Computed values

[DFT (PBE)] Cu2GaAlS4 [I-4]: mass density = 3.861 g/cm^3, average nearest-neighbor distance ⟨dNN⟩ = 2.296 Å, lattice constant a = 5.349 Å, lattice parameter c = 10.58 Å, mean distance d_avg of the 4 nearest atoms from the S site = 2.308 Å
[DFT (PBEsol)] Lu3GaO6 [R3]: cell volume per atom = 12.2 Å³ per atom
[PET-OMAD-S (machine-learned potential)] GeSiO4 [C2221], +1% uniaxial strain along [001]: cell volume per atom = 14.7 Å³ per atom
[DFT (PBEsol)] InN [F-43m], +3% biaxial strain in the (111) plane: cell volume per atom = 16.1 Å³ per atom; vs experiment: unstrained InN (P63mc): volume = 15.39 Å³/atom (diffraction)
[DFT (PBEsol)] Ni2CuO3 [C2/m], -2.4% uniaxial strain along [001]: d_max from Ni to its first coordination shell = 2.090 Å, average strain perpendicular to the loading direction = 0.892 %
[DFT (PBEsol)] InTe [P63/mmc]: mass density = 5.565 g/cm^3, average nearest-neighbor distance ⟨dNN⟩ = 3.030 Å, lattice constant a = 5.251 Å, lattice parameter c = 6.060 Å, shortest In–X distance (X any atom) = 3.030 Å; vs experiment: InTe (tetragonal, I4/mcm): density = 6.29 g/cm³
[DFT (PBEsol)] MnHgPI [P3m1]: ⟨vF⟩ = 2.235 10⁵ m/s, max. atomic spin moment ms = 3.159 μB
[DFT (PBEsol)] CoSrSO2 [P4/mmm]: density of states within about 0.4 eV of the Fermi energy = 0.754 states/eV per atom, max. atomic spin moment ms = 1.920 μB
[LAK] Co3LaB4O12 [R32] (remark: doubtful): reciprocal of the direction-averaged inverse hole effective mass = 2.631 m_e
[AM05] CuNiRh [I4mm]: cell volume per atom = 11.8 Å³ per atom
[PET-OMAD-S+D3(BJ) (machine-learned potential)] SnMg2SiN4 [I-4]: cell volume per atom = 12.0 Å³ per atom
[DFT (PBEsol)] orthorhombic CrLuO3, at 6 GPa (remark: not the ground state): max. atomic spin moment ms = 2.282 μB; vs experiment: CrLuO3 (orthorhombic perovskite, Pnma) at ambient pressure: ordered moment = 2.5 μB (for Cr, neutron diffraction)
[PET-OMAD-S (machine-learned potential)] HfSn3S8 [R-3m], +1.5% biaxial strain in the (0001) plane: cell volume per atom = 23.4 Å³ per atom
[DFT (r2SCAN)] anti-CdCl2-type Cs2O [R-3m], -2.25% biaxial strain in the (0001) plane, other dimensions held: reciprocal of the direction-averaged inverse hole effective mass = 2.133 m_e
[PBE+D4+U] MgSiO3 [Ibam]: conduction-band effective mass = 0.49 m_e
[DFT (PBEsol)] TiLa2PbO6 [R-3]: cell volume per atom = 14.7 Å³ per atom
[DFT (PBE)] Cu2MnBr6, sheet, +1.5% biaxial strain in its plane: IP = 6.09 eV
[DFT (r2SCAN)] SnSi2CGe2 [Imm2] (remark: doubtful: it includes the strain energy of another functional's geometry): enthalpy of formation = 0.37 eV per atom
[DFT (PBE)] ScYN2 [C2/m]: enthalpy of formation = -2.00 eV per atom
[LAK] CdPbSSe [P4/mmm] (remark: doubtful: it includes the strain energy of another functional's geometry): enthalpy of formation = -0.62 eV per atom
[rev-vdW-DF2] ScBN2 [P-62m]: cell volume per atom = 10.7 Å³ per atom
[PET-OMat-S (machine-learned potential)] Ti3HfO8 [Cmmm], +3% biaxial strain in the (010) plane: strain energy per atom = 33.55 meV per atom, average in-plane stress (tensile positive) = 15.01 GPa
[DFT-LDA] W2NbTaTe8 [P-6m2]: density of states within about 0.4 eV of the Fermi energy = 0.445 states/eV per atom
[GW (G0W0 from LDA)] TaScO4 [Cmmm]: theoretical Eg^dir = 4.318 eV
[r2SCAN+D3(BJ)-ATM+SOC] Mo4ZrHf [F-43m], at 10 GPa: theoretical bandgap = 0.00 eV
[DFT-LDA] Mn4Na4PAs3 [Pmm2]: magnetic moment per atom = 0.51 Bohr magnetons per atom
[DFT (PBE)] B2SbP [P-4m2]: cell volume per atom = 14.7 Å³ per atom
[SevenNet-0 (machine-learned potential)] BiLiO3 [R-3c]: elastic modulus C44 = 59.06 GPa
[EAM (force field)] Ag2NiPd [Pmmm], +1.6% biaxial strain in the (010) plane, other dimensions held: strain energy per atom = 6.914 meV per atom, average in-plane stress (tensile positive) = 4.380 GPa
[r2SCAN+rVV10] Pb2SiGeN4 [P3m1], +1% biaxial strain in the (0001) plane: theoretical Eg^dir = 1.953 eV
[DFT (PBE)] W2Ta3C5 [Immm]: cell volume per atom = 10.9 Å³ per atom
[DFT (PBEsol)] MgCd3Te4 [Cm]: cell volume per atom = 33.7 Å³ per atom